Simulation summary

Compound  Symmetry  Case  expt.  Method  Remark  Result
monoclinic Mg4SnSiO8  P2/m  -  -  DFT-PBE  -  E_form -2.39 eV/atom
zinc telluride ZnTe  -  +2% isotropic strain within the (111) plane  unstrained ZnTe (F-43m): volume = 28.08 Å³/atom (diffraction)  PET-OMat-S+D3(BJ) (machine-learned potential)  -  volume per atom 28.9 A^3/atom
monoclinic PtNiGeSi  Pm  -  -  r2SCAN+rVV10  doubtful: it includes the strain energy of another functional's geometry  E_form -0.50 eV/atom
cubic Au-Sn compound AuSn3  Pm-3m  -  -  PBEsol+D3  without LO-TO splitting  highest Γ-point phonon frequency 125 cm-1
FeSn2  Fmmm  +2% uniaxial strain along [001], other dimensions held  unstrained FeSn2 (tetragonal, I4/mcm): ordered moment = 1.6 μB (for Fe, neutron diffraction)  DFT-PBE  -  density of states N(E) averaged over approximately E_F ± 0.4 eV 0.592 states/eV per atom; largest atomic spin magnetic moment 1.938 μ_B; total energy per atom referenced to zero strain 4.122 meV atom⁻¹; uniaxial normal stress (compression negative) 3.305 GPa
cubic Li-Y-Cu compound LiYCu4  F-43m  -2.25% uniaxial strain parallel to [110]  -  DFT (LDA)  -  density of states N(E) averaged over approximately E_F ± 0.2 eV 0.558 states/eV per atom; total energy per atom referenced to zero strain 2.486 meV atom⁻¹; uniaxial normal stress (compression negative) -2.873 GPa
WReS2Se2  P-6m2  at 6 GPa  -  optB88-vdW  -  volume per atom 18.1 A^3/atom
CsCl-type TlI  Pm-3m  -  -  DFT-r2SCAN  -  directionally averaged hole effective mass (harmonic mean) 0.584 m_e
trigonal lead zinc selenide Pb2ZnSe3  P-3m1  -  -  DFT (LDA)  -  Hill-averaged shear modulus G_H 21.58 GPa; Young's modulus E in the Hill approximation 58.43 GPa; second-order elastic constant C11 86.94 GPa; second-order elastic constant C12 57.65 GPa; second-order elastic constant C13 53.07 GPa; second-order elastic constant C33 98.70 GPa
cubic perovskite SrZrO3  -  input symmetry: Pmmm, pressure: 5 GPa  SrZrO3 (Pnma) at ambient pressure: volume = 13.79 Å³/atom (diffraction)  DFT-PBE  -  volume per atom 14.0 A^3/atom
cubic Mg-Lu-Ta compound MgLu2Ta  Fm-3m  -  -  MACE-MPA-0 (machine-learned potential)  -  volume per atom 24.1 A^3/atom
hexagonal close-packed Pd  -  -  -  DFT-r2SCAN  -  density of states N(E) averaged over approximately E_F ± 0.2 eV 2.256 states/eV per atom